Calculated properties

hexagonal barium silicide (No. 191) by DFT (PBEsol) → elastic constant C33 100.4 GPa, elastic constant C44 50.17 GPa, isotropic Poisson ratio (VRH) 0.270, aggregate compressional wave velocity VP 4.703 km/s, isotropic aggregate VS 2.640 km/s, Debye temperature (elastic) 302.5 K; vs lab value: BaSi2 (Pnma): longitudinal speed of sound = 4.1 km/s (measured sound velocity), Debye temperature = 260 K
orthorhombic intermetallic PtCoCuAl (No. 47), pressurized to 9 GPa by DFT (PBE) → net magnetization 0.23 μB per atom